Calculations on the (11-20) surface of SrCaRhGa (space group R3m) (8.5 Å film) with DFT-r2SCAN yield a mean NN distance of 2.688 angstrom, an extent of the slab's atomic coordinates along the surface normal of 6.617 angstrom and a shortest interatomic distance of 2.370 angstrom.

Calculations on the (101) surface plane of Zr4AuAs (space group P4/mcc) (6.3 Å thin film) with DFT-r2SCAN yield a density of electronic states g(E) within roughly 0.2 eV on either side of the Fermi level of 1.087 states/eV per atom.

With DFT-PBEsol, we obtain for the (100) surface plane of Ca2Cu2Ga (space group Immm) (8.5 Å thin film) an E_surf of 0.98 J m⁻².

Calculations on an Al-for-B substitution (Al_{B}) (site 6 of 6) in B6As5Sb (space group Pm) (on 1 of 24 sublattice sites) with DFT-PBEsol yield a substitution energy of 0.67 eV.

With rMS-RPBEl, we obtain for Hf2Pt9Ga (space group P4/mmm) a density of electronic states g(E) within roughly 0.4 eV on either side of the Fermi level of 0.371 states/eV per atom.

Calculations on a Ge-for-Ru substitution (Ge_{Ru}) in rutile-type ruthenium dioxide (on 1 of 8 sublattice sites) with DFT-HSE06 yield a substitution energy of -1.55 eV.

Calculations on NbAu2Ag (space group R3m) with MACE-MPA-0 (machine-learned potential) yield a bulk elastic modulus of 125 GPa.

Calculations on the (010) surface plane of InGa2Al2P5 (space group Cm) (7.8 Å thin film) with DFT-PBEsol yield an E_vac − E_CBM of 4.26 eV.

Calculations on the (10-10) surface plane of Mo3Co3Al2 (space group R32) (4.0 Å thin film) with r2SCAN+rVV10 yield a calculated energy band gap of 0.00 eV.

With DFT-HSE06, we obtain for La substituting for V in zircon-type ScVO4 (space group I41/amd) (25% La) a calculated largest gap near EF of 2.769 eV, a calculated energy separation between the highest filled and lowest empty states of 2.769 eV, a total spin moment per cell of 2 μB and a maximum local spin moment of 0.738 μB. Experiment gives undoped ScVO4 (I41/amd) an optical gap of 3.49 eV (77 K, lowest band of the luminescence excitation spectrum).

With DFT-HSE06, we obtain for the (101) surface plane of SrNi2Si2 (space group I4/mmm) (3.7 Å thin film) a WF of 4.49 eV.

Calculations on neutral Hf on the Ti site (Hf_{Ti}) in HfTiMo2N4 (space group C2/m) (cell size N_atoms = 32) with DFT-PBEsol (remark: doubtful: it relaxed to a cell whose proportions differ from the given one's by over 8%) yield a density of electronic states g(E) within roughly 0.4 eV on either side of the Fermi level of 0.369 states/eV per atom.